Calculated properties

Within r2SCAN, Br9Na3Sb2 (space group C2, no. 5) is found to have an atomic volume of 34.2 Å^3/atom.
Within r²SCAN+rVV10, Ca2Cl2HgO2 (space group C2/m, no. 12) is found to have an atomic volume of 20.3 Å^3/atom.
Within r²SCAN+rVV10, BPS4 (space group I222) is found to have an atomic volume of 21.6 Å^3/atom. Experimentally, BPS4 (I222) has a volume of 22.15 Å³/atom (diffraction).
YCI (space group C2/m) was studied in r²SCAN+rVV10, where its atomic volume equals 24.6 Å^3/atom. Experimentally, YCI (C2/m) has a volume of 24.03 Å³/atom (diffraction).